Computed values

r2SCAN meta-GGA run on Pb4Mg3S3Se4 [R3m] finished: computed maximum gap around the Fermi energy = 0.618 eV, computed occupied-unoccupied gap = 0.618 eV
TM run on Cu9CoSb2 [P-3m1] finished: computed band-gap energy = 0.00 eV
HSE06 hybrid DFT run on (11-20)-oriented AlTi4GeN2 surface [P-6m2], 4.5 Å film finished: computed band-gap energy = 0.00 eV
r2SCAN meta-GGA run on InZnPtBa [R3m] finished: ΔEf = -0.64 eV/atom
r2SCAN meta-GGA run on RuB (ruthenium monoboride) [I4_1md], (110)-oriented surface, 4.0 Å film finished: surface energy σ = 3.20 J/m2
HSE06 hybrid DFT run on luzonite Cu3AsS4, Co_Cu (site 1 of 2), 1 in 15 finished: density of states within about 0.4 eV of the Fermi energy = 0.122 states/eV per atom
r2SCAN meta-GGA run on (001)-oriented Nb2Ti3C4 surface [C2/m], 13.1 Å film finished: mean nearest-neighbor separation = 2.092 Å, film thickness t from the outermost nuclear positions = 11.52 Å, shortest interatomic contact = 2.032 Å
DFT-LDA run on 4H-SnS2 [P63mc], Te substituting for Sn, 1 in 18 finished: substitutional energy = 1.49 eV
HSEsol run on (0001)-oriented Ga8InZn6 surface [R-3], 9.4 Å film (remark: doubtful: it includes the strain energy of another functional's geometry) finished: surface energy σ = 0.61 J/m2
HSE06 hybrid DFT run on cubic barium metastannate, W_Ba, 1 in 7 (remark: doubtful: the moment doesn't fit the electron count, so bands are partly filled on this k-mesh) finished: computed maximum gap around the Fermi energy = 1.975 eV, computed occupied-unoccupied gap = 0.000 eV, total spin moment ms of the cell = 3.25 μB, highest spin moment of any atom = 1.574 μB; vs experiment: undoped BaSnO3 (cubic perovskite, Pm-3m): band gap 2.95 eV (single crystal, optical transmission)
PET-OMat-S (machine-learned potential) run on KNaMoO2F4 [P4/nmm], (100) surface, 9.0 Å film finished: surface energy σ = 0.22 J/m2
MACE-MPA-0 (machine-learned potential) run on Au5Ag2 [C2/c], (110) surface, 9.3 Å film finished: surface energy σ = 0.78 J/m2
mBEEF run on (100)-oriented CuCsSe surface [Cmcm], 5.4 Å film finished: CBM depth below vacuum = 0.79 eV
optPBE-vdW run on V2Ni3PtSi6 [Fmm2] finished: density of states within about 0.4 eV of the Fermi energy = 0.677 states/eV per atom, spin polarization near the Fermi level = 11.07 %, highest spin moment of any atom = 0.253 μB
HSEsol run on (110)-oriented VRb2F2Cl4 surface [C2/m], 16.8 Å film finished: CBM depth below vacuum = 4.52 eV
DD-RSH-CAM run on Cs4Cu2SbBi [Amm2], neutral V_Cs (16-fold site), 32-atom cell finished: computed maximum gap around the Fermi energy = 1.363 eV, total spin moment ms of the cell = 1 μB, highest spin moment of any atom = 0.093 μB
PET-OMat-S (machine-learned potential) run on BaSbAs [P2_1/m], Sr_Ba, 1 in 8 finished: substitutional energy = 0.16 eV
HISS run on (110)-oriented Ni2PtFe2Mn surface [P4mm], 3.7 Å film (remark: not the ground state) finished: computed band-gap energy = 0.00 eV
r2SCAN meta-GGA run on (10-10)-oriented V5Nb surface [P-3m1], 14.8 Å film finished: density of states within about 0.2 eV of the Fermi energy = 1.525 states/eV per atom
PET-OMAD-S (machine-learned potential) run on AgPdSrGe2 [I-4m2], Ga_Ge, 1 in 10 finished: substitutional energy = 0.07 eV
DFT (PBEsol) run on GaNbF6 [Fm-3m] finished: mean atomic volume = 22.6 Å^3/atom
TPSS run on K2SBr5Cl [I4mm] finished: electron band mass = 0.42 m_0
DFT (PBEsol) run on PdMoHf2 [Fm-3m] finished: elastic constant C44 = 74.41 GPa, Voigt-Reuss-Hill Poisson ratio ν_VRH = 0.309, vL (polycrystal) = 4.580 km/s, transverse elastic wave velocity in the polycrystal = 2.406 km/s, ΘD (elastic) = 309.0 K
DFT (PBEsol) run on V3S4 [P63/m], O substituting for S (6-fold site), 1 in 16 finished: density of states within about 0.4 eV of the Fermi energy = 0.591 states/eV per atom